At the DFT-r2SCAN level, monoclinic AuAl (No. 11) shows a lattice parameter a of 6.375 Å, a length of lattice vector b of 3.333 Å, a lattice parameter c of 6.439 Å, a crystallographic density D_x of 10.88 g/cc, an avg. NN distance r_NN of 2.602 Å and a β angle of the conventional unit cell of 92.83 °. When AuAl (P21/m) is measured, the density is 11 g/cm³ (distorted MnP (B31) type, X-ray density, Guinier X-ray diffraction).
According to DFT-r2SCAN, orthorhombic Ba2La2CuAgO8 (No. 38) has a lattice parameter a of 5.616 Å, a length of lattice vector b of 5.634 Å, a lattice parameter c of 13.09 Å, a crystallographic density D_x of 6.832 g/cc and an avg. NN distance r_NN of 2.147 Å.
According to DFT-PBEsol, tetragonal Sc3CoPt2 (No. 123) (-0.75% biaxial strain in the (001) plane) has a lattice parameter a of 3.199 Å, a lattice parameter c of 9.612 Å, a crystallographic density D_x of 9.860 g/cc, an avg. NN distance r_NN of 2.756 Å, a shortest Sc–X distance (X in the first shell) of 2.717 Å and a longest Sc bond length in the first coordination shell of 3.301 Å.
At the DFT-PBEsol level, tetragonal TmAgTe2 (No. 113) shows a lattice parameter a of 6.970 Å, a lattice parameter c of 4.621 Å, a crystallographic density D_x of 7.870 g/cc and an avg. NN distance r_NN of 2.873 Å. Experimentally, it has a = 7.091, c = 4.526 Å (low-temperature tetragonal, powder XRD) and a density of 7.78 g/cm³ (tetragonal, AgGdTe2 type, X-ray).
At the DFT-PBEsol level, orthorhombic NaHg2GaS4 (No. 42) shows a lattice parameter a of 8.595 Å, a length of lattice vector b of 8.598 Å, a lattice parameter c of 10.44 Å, a crystallographic density D_x of 5.356 g/cc and an avg. NN distance r_NN of 2.398 Å.
According to r2SCAN+D3(BJ), triclinic CH3N3O2Se (No. 2) (at 8 GPa) has a lattice parameter a of 5.312 Å, a length of lattice vector b of 5.601 Å, a lattice parameter c of 6.973 Å, a crystallographic density D_x of 3.033 g/cc, an avg. NN distance r_NN of 1.261 Å and a shortest O–X distance (X in the first shell) of 1.603 Å.
At the DFT-HSE06 level, monoclinic Cd2Zn4S2TeSe3 (No. 8) (+2% uniaxial strain along [001]) shows a lattice parameter a of 21.47 Å, a length of lattice vector b of 4.097 Å, a lattice parameter c of 7.289 Å, a crystallographic density D_x of 5.059 g/cc, an avg. NN distance r_NN of 2.451 Å and a shortest Se–X distance (X in the first shell) of 2.458 Å.
According to DFT-PBEsol, VPd3 (Fmmm) has a lattice parameter a of 5.392 Å, a length of lattice vector b of 5.398 Å, a lattice parameter c of 7.717 Å, a crystallographic density D_x of 10.95 g/cc, an avg. NN distance r_NN of 2.696 Å and a shortest V–X distance (X in the first shell) of 2.696 Å.